Hf₃N₂ in No. 160 ((0001)-plane biaxial strain: +1.5%, cell clamped out of plane) was studied in PBE, where its average DOS within approximately ±0.2 eV of the Fermi level equals 0.624 states/eV per atom and its average in-plane stress (tensile positive) equals 6.438 GPa.
YAgTe₂ in No. 113 was studied in MACE-MPA-0 (machine-learned potential), where its average volume per atom equals 29.9 Å³/atom.
KAu₃S₂ in No. 12 (+2.25% strain along the [001] axis, no transverse cell relaxation) was studied in r2SCAN, where its conduction-band effective mass equals 0.37 m_0.
Within revPBE, cubic perovskite SrCoO₃ (biaxial ε∥ = +1%, (001) plane) is found to have an average DOS within approximately ±0.2 eV of the Fermi level of 0.672 states/eV per atom, a near-EF spin polarization of -74.59 % and a max. atomic spin moment ms of 1.889 μB. When SrCoO3 (cubic perovskite, Pm-3m) is measured, the ordered moment is 2.5 μB (single crystal, for Co, high-pressure synthesis).
LaMnGa₂ in No. 123 was studied in PBEsol, where its crystal density equals 7.353 g/cc, its average distance from each atom to its closest neighbor equals 2.772 Å, its lattice constant a equals 3.284 Å, its c-axis length equals 6.980 Å and its mean distance between the gallium site and the 5 closest atoms equals 2.656 Å.
CsSnCl₂Br in No. 123 ((001)-plane biaxial strain: +3%, cell clamped out of plane) was studied in r2SCAN, where its average in-plane stress (tensile positive) equals 1.656 GPa.
Within PBEsol, MgCdHgSe₃ in No. 156 is found to have a computed band gap of 0.18 eV.
Within PBE+D3(BJ), BiSbSe₂Te in No. 160 (biaxial ε∥ = -1.2%, (0001) plane) is found to have a lattice constant a of 4.121 Å, a c-axis length of 29.13 Å, a crystal density of 7.164 g/cc, an average distance from each atom to its closest neighbor of 2.896 Å, a shortest Sb–X distance (X in the first shell) of 2.813 Å and a maximum first-shell Sb–neighbour separation r_max of 3.128 Å. As measured, unstrained BiSbSe2Te (R3m) has a = 4.16, c = 29.41 Å (powder XRD of crushed crystals).
SiGe in No. 8 (biaxial ε∥ = +1%, (001) plane) was studied in r2SCAN+rVV10, where its average volume per atom equals 21.6 Å³/atom.
Within PET-OMAD-S (machine-learned potential), In₅Ga₃P₃Sb₅ in No. 6 (biaxial ε∥ = +1.2%, (100) plane) is found to have an average volume per atom of 29.0 Å³/atom.
HfTiSi₂ in No. 26 (biaxial ε∥ = +4.5%, (001) plane) was studied in vdW-DF, where its average DOS within approximately ±0.4 eV of the Fermi level equals 0.361 states/eV per atom.
TaMoN2 in P-6 was studied in PBEsol, where its average DOS within approximately ±0.4 eV of the Fermi level equals 0.458 states/eV per atom.
hexagonal GeSb4Te7 in P-3m1 (+2.4% biaxial strain in the (0001) plane) was studied in rev-vdW-DF2 (remark: without LO-TO splitting), where its highest optical phonon frequency at Γ equals 155 cm-1.
Within PBEsol, ZnIn₂O₄ in No. 62 is found to have a hole eff. mass (directional harmonic avg.) of 1.610 m_0.
Ag₂S in No. 63 (biaxial ε∥ = +2.4%, (100) plane) was studied in PBE0, where its computed band gap equals 2.48 eV. When unstrained Ag2S (P21/c) is measured, the band gap is 1.14 eV.
Within PET-MAD-S 1.6 (machine-learned potential), LiCdF₃ in No. 221 is found to have a ΔEf of -2.34 eV per atom.
A 2D slab of In₂SbAsSe₃Te₃ was studied in LDA, where its ionization potential equals 5.45 eV.
Within PBEsol, TlGaPAs in No. 25 (biaxial ε∥ = +0.75%, (001) plane) is found to have an average volume per atom of 24.9 Å³/atom.
Within MACE-MPA-0 (machine-learned potential), CuCo₂O₄ in No. 160 (uniaxially strained by +2% along [0001]) is found to have an average volume per atom of 10.1 Å³/atom.
Within PET-OMat-S (machine-learned potential), HfVMn in No. 74 (+2% strain along the [001] axis, no transverse cell relaxation) is found to have an E(ε) − E(0) of 4.230 meV/atom and a longitudinal stress in uniaxial tension (+) or compression (−) of 4.497 GPa.
Within r2SCAN+rVV10, MoReTe4 in P-6m2 is found to have a total magnetic moment per atom of 0.17 Bohr magnetons per atom.
cubic SnTe was studied in HSE06, where its computed band gap equals 0.24 eV. When SnTe (Fm-3m) is measured, the band gap is 0.18 eV (NaCl type, 300 K).
Within PET-OMAD-S (machine-learned potential), YIn₂AlN₄ in No. 6 is found to have a bulk modulus B0 of 137 GPa.
CsH2PO4 in P21 (-2.4% biaxial strain in the (001) plane, other dimensions held) was studied in PBE+D3(BJ), where its E(ε) − E(0) equals 4.024 meV/atom and its average in-plane stress (tensile positive) equals -1.922 GPa.
Within MACE-MPA-0 (machine-learned potential), rock salt GeSe in No. 225 (biaxial ε∥ = -1.5%, (001) plane) is found to have an E(ε) − E(0) of 5.655 meV/atom and an average in-plane stress (tensile positive) of -2.748 GPa.
LaIr₃Ge₂ in No. 191 (+3% strain along the [11̄00] axis, no transverse cell relaxation) was studied in r2SCAN (remark: without LO-TO splitting), where its highest optical phonon frequency at Γ equals 256 cm-1.
SnGe in No. 194 was studied in r2SCAN, where its polycrystalline transverse sound velocity equals 1.768 km/s and its Debye temperature ΘD from the average sound velocity equals 204.8 K.
Within PBEsol, ScGaAlN₃ in No. 107 (biaxial ε∥ = -1%, (001) plane) (remark: without LO-TO splitting) is found to have a highest optical phonon frequency at Γ of 702 cm-1.
Hf₃ZrC₂N₂ in No. 139 (biaxial ε∥ = -2.25%, (001) plane) was studied in WC, where its computed band gap equals 0.00 eV.
rock salt TlCl in No. 225 was studied in HSE06@PBE, where its computed band gap equals 2.88 eV. In experiments on TlCl (cubic, Pm-3m), the band gap is 3.2 eV.
Ga₂TeSe in No. 160 (biaxial ε∥ = -3.6%, (0001) plane) was studied in rev-vdW-DF2, where its E(ε) − E(0) equals 22.39 meV/atom and its average in-plane stress (tensile positive) equals -3.757 GPa.
Within PBEsol, FeNiO₂ in No. 12 (biaxial ε∥ = +2%, (100) plane) is found to have a total magnetic moment per atom of 0.00 Bohr magnetons per atom.